Simulation summary

At the GGA-PBE level, CoFe₂Ni₂Pt₃ (#160) shows a density of states within about 0.4 eV of the Fermi level of 1.103 states/eV per atom, a spin polarisation near the Fermi level of -53.02 % and a largest spin moment on one atom of 2.847 μB.

At the GGA-PBEsol level, a neutral Al vacancy (site 2 of 5) in InAl5N6 (Cm) (24-atom cell) (remark: doubtful) shows a net spin moment of the cell of 2.999 μB.

At the GGA-PBEsol level, a (110)-oriented NiPdV surface (#44) (8.6 Å thick film) (remark: doubtful: it includes the strain energy of another functional's geometry) shows a surface energy of 2.49 J/m2.

According to HSE06@PBE, a film with its surfaces parallel to the (0001) planes of O₂Si (~9 Å thick, outermost O replaced by Se) has a theoretical smallest direct gap of 3.564 eV.

At the MACE-MPA-0+D3(BJ) (machine-learned potential) level, a (010)-oriented LaO₄Sb surface (#60) (12.9 Å thick film) shows a surface energy of 1.33 J/m2.

At the LDA level, SnBiSbTe4 (R3m) shows a bulk modulus of 43 GPa.

In the lab, Al (Fm-3m) shows a plasma energy of 14.98 eV and a product of resistivity and mean free path of 7.6 10⁻¹⁶ Ω m² (single crystal, by Fuchs' model, residual resistivity against thickness). According to LDA, Al has a density of states within about 0.4 eV of the Fermi level of 0.425 states/eV per atom, a Drude plasma energy (mean over directions) of 12.67 eV and a resistivity times mean free path, ρλ (mean over directions) of 4.900 10⁻¹⁶ Ω m².

According to PET-OMat-S (machine-learned potential), an As(S) center in S₂Ti (#164) (on 1 of 18 sublattice sites) (remark: doubtful: it includes the strain energy of another functional's geometry) has a substitution energy of 2.01 eV.

According to GGA-PBE, a Ti(Sc) center (site 2 of 2) in InN₄Sc₂Y (#119) (with 25% titanium) (remark: doubtful) has a net spin moment of the cell of 0.189 μB and a largest spin moment on one atom of 0.086 μB.

According to LDA, a (112̄0)-oriented alpha-GeTe surface (#160) (4.2 Å thick film) has a surface energy of 0.37 J/m2.

According to LDA, a (010)-oriented AuCuSb surface (#25) (10.5 Å thick film) has a work function of 4.76 eV.

At the MACE-MPA-0 (machine-learned potential) level, Hf2ZrGeSi2N8 (C2) (remark: doubtful: the cell and its end members may not have kept one structure) shows an energy of mixing from HfGeSiN4 and HfZrSiN4 in the I212121 structure of 28.84 meV/atom.

At the WC level, NiPtSi₂ (#6) shows a theoretical band gap of 0.00 eV.

At the PET-OMat-S+D3(BJ) (machine-learned potential) level, ordered Ga₀.₅In₀.₅As₀.₁₂₅P₀.₃₇₅Sb₀.₅ (#156) shows a transverse speed of sound in a polycrystal of 2.266 km/s and an elastic Debye temperature of 249.2 K.

At the PBE+D3(BJ) level, a neutral Si(Ge) center in ordered Ge₁.₅Si₁.₅N₄ (#174) (28-atom supercell, referenced to the pure elements) (remark: doubtful: it includes the strain energy of another functional's geometry) shows a formation energy of -2.62 eV.

According to optB88-vdW, a neutral V(S) center (next to 4 Cd) in Cd₅HgS₂Se₄ (#156) (36-atom supercell, referenced to the pure elements) (remark: doubtful: it includes the strain energy of another functional's geometry) has a formation energy of 2.82 eV.